Simulation summary

When barium cadmium oxide (BaCdO₂) (space group #152) is calculated with r2SCANh, the theoretical minimum direct band gap is 2.85 eV, the density is 6.00 g/cm³ and the decomposition energy (negative if stable) is 64 meV/atom.

When cesium gold phosphide (Cs₃Au₃P₂) (space group #166) is calculated with HSE06 hybrid DFT, the theoretical minimum direct band gap is 1.86 eV.

When metaboric acid (space group #146) is calculated with HSE06 hybrid DFT, the theoretical minimum direct band gap is 9.07 eV.

We ran HSE06 hybrid DFT on molybdenum(VI) oxide-II and found that its theoretical minimum direct band gap is 4.26 eV. When MoO3 (orthorhombic alpha-MoO3, Pnma) is measured, the smallest direct gap is 3.2 eV (nanostructure, diffuse reflectance spectroscopy).

We ran PBE0 on zirconium tetrafluoride (space group #139) and found that its theoretical minimum direct band gap is 7.74 eV and its density is 3.93 g/cm³. Experimentally, ZrF4 (monoclinic, C2/c) has a density of 4.6 g/cm³ (single crystal).

We ran HSE06 hybrid DFT on ilmenite-type TiSnO₃ (space group #148) and found that its theoretical minimum direct band gap is 2.35 eV.

When sodium barium tin sulfide (Na₂BaSnS₄) (space group #70) is calculated with DFT (PBE), the theoretical minimum direct band gap is 1.63 eV. In experiments on Na2BaSnS4 (I-42d), the band gap is 3.27 eV (powder).

We ran optB86b-vdW on H₅O₂I (space group #12) and found that its theoretical minimum direct band gap is 3.16 eV.

We ran HSE06 hybrid DFT on potassium sodium gallium phosphide (K₂NaGaP₂) (space group #72) and found that its theoretical minimum direct band gap is 2.16 eV.

We ran HSE06 hybrid DFT on NaAlSiS4 (space group I-4) and found that its theoretical minimum direct band gap is 5.14 eV, its density is 2.05 g/cm³ and its decomposition energy (negative if stable) is 27 meV/atom.

We ran DFT (PBE) on Ho2O2Se (space group P-3m1) (remark: 4f levels left out) and found that its theoretical minimum direct band gap is 2.34 eV.

We ran HSE06 hybrid DFT on thallium palladium fluoride (TlPdF₃) (space group #221) and found that its theoretical minimum direct band gap is 3.59 eV.